Computed values

With AM05, we obtain for cubic tantalum(IV) carbide ((110)-plane biaxial strain: -1%) a cell volume per atom of 10.8 Å³/atom. Experimentally, unstrained TaC (Fm-3m) has a volume of 11.04 Å³/atom (diffraction).
Calculations on L21 TiCo2Ga ((001)-plane biaxial strain: +4.5%) with r²SCAN yield a density of electronic states g(E) within roughly 0.2 eV on either side of the Fermi level of 0.379 states/eV per atom, a mean carrier speed at the Fermi energy of 3.257 10⁵ m/s, an electron spin polarization in an energy window around E_F of 77.01 %, a highest spin moment of any atom of 0.820 Bohr magnetons, an E_strained − E_unstrained of 41.33 meV per atom and a direction-averaged in-plane stress σ_ip (positive for tension) of 11.42 GPa.